Computed values

Al2CS [P3m1] (-0.8% biaxial strain in the (11-20) plane) was studied in DFT (PBEsol), where its volume equals 15 Å³ per atom.
SnSi$_5$ [Imm2, No. 44] was studied in DFT (LDA), where its volume equals 22 Å³ per atom.
WO3 [P4/nmm] (-4.5% biaxial strain in the (110) plane) was studied in DFT (PBEsol), where its volume equals 13 Å³ per atom. As measured, unstrained WO3 (P4/nmm) has a volume of 13.83 Å³/atom (diffraction).
Within PET-OMat-S (machine-learned potential), Ni$_5$AuZn$_6$ [Pmmm, No. 47] (uniaxial [100] strain of +0.5%) is found to have a volume of 13 Å³ per atom.